[HSE06] Li4IrO4 (C2/m) (remark: not the ground state): highest spin moment of any atom = 1.464 μ_B
[BEEF-vdW] BaMn2Bi2 (I4/mmm), at 0.5 GPa: highest spin moment of any atom = 3.952 μ_B; vs experiment: BaMn2Bi2 (I4/mmm): ordered moment = 3.83 μB (for Mn, at 4 K, by neutron diffraction, on a single crystal)